{"formula": "Sn3PbS2Se2", "case": "two-dimensional (2D) nanosheet", "xc": "optB88-vdW", "computed smallest direct gap [eV]": 1.280}
{"formula": "Se", "sg": "No. 152", "xc": "HSE06+D3(BJ)", "computed smallest direct gap [eV]": 1.188, "experimental value": "smallest direct gap 1.95 eV (at an unstated temperature)"}
{"formula": "TiSiO4", "sg": "No. 186", "case": "(0001)-plane biaxial strain: +1%", "xc": "DFT (PBE)", "computed smallest direct gap [eV]": 3.850}
{"formula": "B1 PbTe", "xc": "GW (G0W0 from PBE)", "computed smallest direct gap [eV]": 1.089, "experimental value": "smallest direct gap 0.32 eV (rocksalt, 300 K)"}
{"formula": "AgLaNb2O7", "sg": "I-4m2", "case": "at 5 GPa", "xc": "B3LYP", "computed smallest direct gap [eV]": 2.334}
{"formula": "In2GaAlN4", "sg": "Cm", "case": "+1% uniaxial strain along [100]", "xc": "HSE06@PBE", "computed smallest direct gap [eV]": 1.718}
{"formula": "PbGeSSe", "sg": "Pmc21", "xc": "HSE06@PBE", "computed smallest direct gap [eV]": 1.353}
{"formula": "NaGaS2", "sg": "No. 140", "xc": "DFT (PBEsol)", "computed smallest direct gap [eV]": 2.580}
{"formula": "SrSnHf2O6", "sg": "No. 25", "xc": "PBE0@PBE", "computed smallest direct gap [eV]": 4.843}
{"formula": "Na3H6AsO7", "sg": "R3", "xc": "DFT-LDA", "computed smallest direct gap [eV]": 3.862}
{"formula": "Sr3HfSn2O9", "sg": "No. 123", "xc": "DFT (PBE)", "computed smallest direct gap [eV]": 2.404}
{"formula": "Na3As-type Na3Sb", "case": "(11-20)-plane biaxial strain: -1.2%", "xc": "HSE06@PBE", "computed smallest direct gap [eV]": 1.101, "experimental value": "unstrained Na3Sb (α, P63/mmc): band gap 1.1 eV"}